Computed values

PBE predicts that a Pb_Cu center in orthorhombic CuMgP [Pnma] (substitution level 1/8) has a calculated ε(lowest unoccupied) − ε(highest occupied) of 0.000 eV.

HSE06@PBE predicts that the (110) surface plane of sphalerite zinc telluride (8.7 Å thick film) has a calculated smallest valence-to-conduction band gap at the same k-point of 2.503 eV. Measurements on bulk ZnTe (F-43m) find a band gap of 2.26 eV (298 K).

r²SCAN+D4 gives an isolated sheet of rhombohedral Al₂SeS [R3m] (layer count 1) an ionization energy of 6.31 eV.

GFN1-xTB (tight binding) predicts that a Ga_Si center (site 5 of 7) in rhombohedral MoSi₇C₈ [R3m] (dopant: Ga, 14.3%) (remark: doubtful: the average over energy may be far from the value at the Fermi level itself, and can even change the other way) has a D(E) averaged from about 0.4 eV below to about 0.4 eV above EF of 0.135 states/eV per atom.

PET-OMAD-S (machine-learned potential) gives TiVSi4 [Amm2] (remark: without LO-TO splitting) a highest phonon wavenumber at q = 0 (without LO–TO splitting) of 470 cm^-1.

PET-OMat-S (machine-learned potential) predicts that a V_Se⁰ center in tetragonal Pb₃S₂Se [I4/mmm] (30 atoms per supercell, pure elements as reference) has an E_f of 2.10 eV.

PBEsol gives L12 Ni3Mn [Pm-3m] an atomic volume of 10.8 Å3/atom. In experiments on it, the volume is 11.60 Å³/atom (diffraction).

r²SCAN gives a neutral Ti vacancy in Hf2TiC3 [P-3m1] (24-atom cell, from the pure elements) an E_f of 9.55 eV.

PET-OMat-S (machine-learned potential) predicts that a V_Si⁰ center (site 3 of 7) in rhombohedral GeSi₇ [R3m] (Ge-rich limit, 32-atom supercell) has an E_f of 2.62 eV.

PBEsol+D3(BJ) gives the (11-20) surface of anti-CdCl2-type Cs2O [R-3m] (18.6 Å film) (remark: doubtful: it includes the strain energy of another functional's geometry) a specific surface energy of 0.38 J m⁻².

LDA gives the (101̄1) surface plane of rhombohedral Al₄Mg [R3̄m] (10.1 Å thick film) a work function Φ of 3.80 eV.

PBE gives the (100) surface plane of monoclinic Ag₂Pd [C2/m] (12.7 Å thick film) a calculated electronic band gap of 0.00 eV.

LDA predicts that the (101) surface of TlSe [I4/mcm] (5.2 Å film) has an ionization energy of 4.75 eV.

MS2 gives monoclinic In₃ZrHf₂C₆ [P2/m] a calculated electronic band gap of 0.00 eV.

MACE-MPA-0 (machine-learned potential) predicts that the (111) surface of Mg2Pb [Fm-3m] (15.9 Å film) has a specific surface energy of 0.42 J m⁻².

PBE gives the (010) surface of Ta2O5 [Cmmm] (6.5 Å film) (remark: doubtful: it includes the strain energy of another functional's geometry) a specific surface energy of 0.63 J m⁻².

PBE predicts that a V_In⁰ center (next to 1 Au and 12 In) in tetragonal In₂Au [P4/nmm] (supercell size: 24 atoms) (remark: doubtful) has a D(E) averaged from about 0.4 eV below to about 0.4 eV above EF of 0.394 states/eV per atom.

PBE predicts that orthorhombic MoTaW₈Nb₄ [Amm2] has an average bond length from Ta to its 14 closest atoms of 2.988 Å.

PBE gives a sheet of SnGeS2Se2 a conduction band minimum below the vacuum level of 5.59 eV.

PBEsol predicts that tetragonal TiHfLi₂K₂N₄ [I4̄2m] has an orientationally averaged effective hole mass (harmonic average) of 1.009 m_e, a modulus of rigidity (Hill average) of 25.21 GPa, a Hill-averaged Young's modulus of 67.13 GPa, a highest phonon frequency at q = 0 for the cell used in the calculation of 750.8 cm^-1 and a νH of 0.332.

PBE gives the (100) surface plane of orthorhombic WTa [Cmmm] (8.1 Å thick film) an average nearest-neighbour interatomic distance of 2.692 Å, a slab thickness d between the centres of the outermost atoms of 6.309 Å and a shortest interatomic contact of 2.632 Å.

r²SCAN gives the (001) surface plane of rutile germanium oxide [P4₂/mnm] (11.6 Å thick film) a calculated electronic band gap of 1.27 eV. In the lab, bulk GeO2 (rutile, P42/mnm) shows a band gap of 4.68 eV (10 K, optical absorption).

PBEsol gives hexagonal CoTiGe [P6̄2m] a lattice parameter along the a axis of 6.093 Å, a c lattice constant of 3.726 Å, a volumetric mass density of 7.464 g/cm3, an average nearest-neighbour interatomic distance of 2.440 Å and an average bond length from Ge to its 9 closest atoms of 2.498 Å. In experiments on it, a = 6.222, c = 3.727 Å (Fe2P type, hexagonal, X-ray diffraction).

vdW-DF2 predicts that a sheet of MoSSe [Imm2] (2 layers) has an ionization energy of 5.38 eV.

r²SCAN predicts that rutile HfO2 [P42/mnm] has a lattice parameter along the a axis of 4.816 Å, a c lattice constant of 3.206 Å, a volumetric mass density of 9.398 g/cm3, an average nearest-neighbour interatomic distance of 2.078 Å and an average bond length from Hf to its 6 closest atoms of 2.080 Å. Experimentally, HfO2 (phase not stated) has a density of 10.2 g/cm³.

PBE predicts that the (112̄0) surface plane of trigonal lead metaantimonate [P3̄1m] (8.1 Å thick film) has an average nearest-neighbour interatomic distance of 2.020 Å, a slab thickness d between the centres of the outermost atoms of 7.731 Å and a shortest interatomic contact of 1.899 Å.

PBEsol gives the (112̄0) surface plane of rhombohedral Zn₂Cd₃S₃Se₂ [R3m] (4.1 Å thick film) a conduction band minimum below the vacuum level of 3.73 eV.

PBEsol gives the (100) surface of SnGe [Pmma] (4.3 Å film, hydrogen-capped) a surface energy γ relative to the bulk crystal and gas-phase H₂ of 0.365 J m⁻².

SCAN gives the (010) surface plane of orthorhombic ZnCd₂S₂Se [Imm2] (12.2 Å thick film) (remark: doubtful: it includes the strain energy of another functional's geometry) a specific surface energy of 0.48 J m⁻².

PBEsol gives tetragonal Mn₂CeGe₂ [I4/mmm] a net magnetization of 0.78 μ_B/atom. When it is measured, the saturation moment per atom is 0.62 μB (ThCr2Si2 type, powder, 4.2 K, at 20 kOe, Faraday method).

PET-OMat-S (machine-learned potential) gives the (010) surface plane of orthorhombic Nb₃AsP₂ [Imm2] (5.1 Å thick film) a specific surface energy of 2.33 J m⁻².

PBEsol gives a V_Zr⁰ center in ferroelectric orthorhombic zirconium oxide (supercell size: 24 atoms) (remark: doubtful: the moment doesn't fit the electron count, so bands are partly filled on this k-mesh) a net spin magnetic moment per cell of 1.017 μ_B and a max. atomic spin moment ms of 0.167 μ_B.